Compound  Space group  Case  Theory  Result  measured
Li4MnGaAs3  Pmmn  -  r2SCAN+rVV10  largest atom-resolved magnetic moment 3.98 μ_B; μ_0M_s 0.00 T; energy by which FM order is favored over the best competing order -474 meV per magnetic atom  -
Sn2GaNaS6  I-42d  -  hybrid DFT (HSE06)  theoretical electronic band gap 3.22 eV  -
K4CO5  P-1  -  DFT (r2SCAN)  ρ_calc 2.28 g/cm³; E_hull (compound itself excluded from the hull) 37 meV per atom; cohesive energy (E_coh) 4.11 eV atom⁻¹  -
RbCsO  R-3m  -  DFT (r2SCAN)  formation energy from the elements -1.07 eV atom⁻¹  -
cubic perovskite NiKF3  -  -  r2SCAN+rVV10  cell volume per atom 12.6 Å^3/atom  -
FeRaF5  P2_1  -  r2SCAN+U  theoretical direct band gap 3.83 eV  -
V3NF5  Pmn2_1  -  DFT (r2SCAN)  ρ_calc 4.13 g/cm³; cohesive energy (E_coh) 5.27 eV atom⁻¹  -
CoScB4  Cmmm  -  DFT (r2SCAN)  theoretical electronic band gap 0.00 eV  -
MnNaAsPO7  P1  -  r2SCAN+U  cell volume per atom 11.6 Å^3/atom  -
BiYbBa2O6  R-3  -  DFT (r2SCAN)  reaction energy for O2 evolution 3.97 eV per molecule; first-step weight loss due to O2 release 2.1 %  -
ZrTl2S3  P2_1/m  temperature: 300  Boltzmann equation in PET-MAD (on a structure that the potential relaxed and DFT didn't)  average lattice thermal conductivity at 300 K from the Boltzmann transport equation with a machine-learned potential 0.90 W m-1 K-1; MLIP-BTE lattice thermal conductivity κL in the best-conducting direction at 300 K 1.70 W m-1 K-1; mean phonon thermal conductivity κph at 300 K for isotopically pure material (Boltzmann transport, machine-learned force field) 0.90 W m-1 K-1; mean ratio of phonon linewidth to phonon frequency at 300 K from the Boltzmann equation with MLIP force constants 5.2 %; MFP below which phonons contribute 50% of κ_lat at 300 K (ML potential, BTE) 5.8 nm  -
Ag2Lu2CaS5  C2/m  -  DFT (r2SCAN)  bulk modulus K 69 GPa  -
HgBi2Na4O8  P2  -  DFT (r2SCAN)  theoretical electronic band gap 1.12 eV  -
alpha-AgF2  Pbca  -  r2SCAN+rVV10  cell volume per atom 13.6 Å^3/atom  volume 13.80 Å³/atom (diffraction)
ZnLiPS4  I4_1  -  DFT (r2SCAN)  cell volume per atom 21.4 Å^3/atom  ZnLiPS4 (I-4): volume 20.96 Å³/atom (diffraction)
NiAs-type CrSb  -  -  DFT-PBE  largest atom-resolved magnetic moment 2.72 μ_B; μ_0M_s 0.00 T; magnitude of the spin polarization at the Fermi level 0.0 %; energy by which FM order is favored over the best competing order -115 meV per magnetic atom  ordered moment 2.7 μB (hexagonal, for Cr, neutron diffraction)